Compound	Space group	System	Functional	Remark	Result	experimental value
trigonal W4SeTe7	P3m1, trigonal	-	rSCAN	-	calculated smallest direct gap 0.607 eV	-
C4Br6	C2/m	-	TASK	-	calculated smallest direct gap 3.998 eV	-
orthorhombic ScInS3	Cmc21, orthorhombic	-	r2SCAN meta-GGA	-	calculated smallest direct gap 2.102 eV	-
MgWN2	P63/mmc	-	DFT (PBEsol)	-	calculated smallest direct gap 1.717 eV	-
rhombohedral Ba2BiSbO6	-	biaxially strained by +1% in the (0001) plane, cell otherwise fixed	PBEsol+D3	-	calculated smallest direct gap 2.728 eV	-
BaPb2Te3	P-3m1	+0.5% biaxial strain in the (0001) plane	HSE06 hybrid DFT	-	calculated smallest direct gap 1.782 eV; optical transition energy (median) 3.553 eV	-
rhombohedral Hg2Zn3SSe4	R3m, rhombohedral	same cell size and shape as Cd2Zn3SSe4	HLE17	-	calculated smallest direct gap 0.801 eV	-
27H-SiC	P3m1	-	r2SCAN+D4	-	calculated smallest direct gap 3.495 eV	SiC (3C, F-43m): smallest direct gap 6.0 eV (298 K)
rhombohedral potassium trichloride	R-3m, rhombohedral	-	GW (G₀W₀@PBE)	-	calculated smallest direct gap 6.080 eV	-
monoclinic XeC2O4F2	C2/m, monoclinic	(100) in-plane biaxial strain of -4.5%	rMS-RPBEl	-	calculated smallest direct gap 3.538 eV	-
orthorhombic C3H3IO2	Cmce, orthorhombic	external pressure of 1.5 GPa	HSE06+D3(BJ)	-	calculated smallest direct gap 3.450 eV	-
tetragonal Rb2GeClBr5	I4mm, tetragonal	(001) in-plane biaxial strain of +1.6%	DFT (PBEsol)	-	calculated smallest direct gap 0.811 eV	-
orthorhombic Al5P2AsSb2	Imm2, orthorhombic	external pressure of 6 GPa	r2SCAN meta-GGA	-	calculated smallest direct gap 1.152 eV	-
In3Al3P5Sb	P3m1	-	HSE06 hybrid DFT	doubtful	calculated smallest direct gap 0.286 eV	-
orthorhombic Mg2PN3	Cmc21, orthorhombic	-	RS-DDH	-	calculated smallest direct gap 6.492 eV	-
CdHgZn6Te8	Cm	-3% uniaxial strain along [010]	DFT (PBEsol)	-	calculated smallest direct gap 0.493 eV	-
α-Bi2SeO5	Aem2, orthorhombic	[001]–[100] shear strain: +5.4%	HSE06+D3(BJ)	-	calculated smallest direct gap 4.162 eV; hole effective mass mh* harmonically averaged over directions 2.127 m₀	-
monoclinic Bi4Sb2Se9	Cm, monoclinic	-	HSE06+D3(BJ)	-	calculated smallest direct gap 0.640 eV	-
monoclinic C10H10Cl4N2Pt	C2/m, monoclinic	-	mBEEF	-	calculated smallest direct gap 0.937 eV	-
orthorhombic CBr4N2S3	Pna21, orthorhombic	-	HISS	-	calculated smallest direct gap 2.578 eV	-
monoclinic MgZnTe2O8	P2, monoclinic	same cell size and shape as MgZnW2O8	HSE06@PBE	-	calculated smallest direct gap 3.060 eV	-
CSe2	Cmce	at 4.5 GPa	HSE06 hybrid DFT	-	calculated smallest direct gap 1.877 eV	-
trigonal In3Al2BP6	P3m1, trigonal	external pressure of 6 GPa	HSE06 hybrid DFT	-	calculated smallest direct gap 0.650 eV	-
monoclinic scandium orthoniobate	C2/c, monoclinic	-	HSE06 hybrid DFT	-	calculated smallest direct gap 5.138 eV; energy relative to the P-4m2 phase -119.7 meV atom⁻¹	ScNbO4 (P2/c): optical gap 4.8 eV (from a fit with excitons, not a Tauc plot, at room temperature, by diffuse reflectance, on a powder)
BaLa2O4	Fd-3m	-	DD-RSH-CAM	-	calculated smallest direct gap 6.035 eV	-
orthorhombic phosphorus(III) fluoride	Ama2, orthorhombic	-	M06-HF	-	calculated smallest direct gap 13.59 eV	-
CaBi2SiO6	R3	-	SCAN	-	calculated smallest direct gap 3.176 eV	-
monoclinic carbon dioxide	C2/c, monoclinic	external pressure of 6 GPa	r2SCAN+D3(BJ)	-	calculated smallest direct gap 7.739 eV	-
Cs3NaSe4	Immm	on the lattice of Cs3NaTe4	PBEsol+D3(BJ)	-	calculated smallest direct gap 0.668 eV	-
cubic Li2MgSi	F-43m, cubic	-	PBEsol0	-	calculated smallest direct gap 3.273 eV	-
monoclinic CsCdAlP2	C2/m, monoclinic	-	HSE06 hybrid DFT	-	calculated smallest direct gap 1.764 eV	-
trigonal C6H16ClN	P31c, trigonal	-	rVV10	-	calculated smallest direct gap 5.655 eV	-